At the r²SCAN level, NaPF6 (sodium hexafluorophosphate) (Fm-3m, #225) (biaxially strained by +1.5% in the (001) plane) shows an energy relative to the unstrained structure of 0.722 meV atom⁻¹ and a mean biaxial stress (tension positive) of 1.093 GPa. At the LDA level, Ta (tantalum metal) (Im-3m, #229) shows a mean density of states in a window of roughly ±0.2 eV centred on EF of 1.274 states/eV per atom, an average electron speed at the Fermi level of 6.366 10⁵ m/s, an unscreened plasma energy averaged over polarisation directions of 9.439 eV and a ρ0λ averaged over transport directions of 3.982 10⁻¹⁶ Ω m². As measured, it has a plasma energy of 7.2 eV (295 K, Drude fit). According to HSE06@PBE, Mg2BaSb2 (P-3m1, #164) (pressure: 4.5 GPa) has a calculated min. direct gap of 2.106 eV. According to GGA-PBEsol, Al2PN (R3m, #160) has an elastic modulus C44 of 41.55 GPa, a Voigt-Reuss-Hill Poisson ratio ν_VRH of 0.301, an empirical Vickers hardness estimate of 7.752 GPa, a vL (polycrystal) of 8.104 km s⁻¹, an aggregate shear-wave velocity VS of 4.326 km s⁻¹ and a Debye temperature (elastic) of 583.7 K.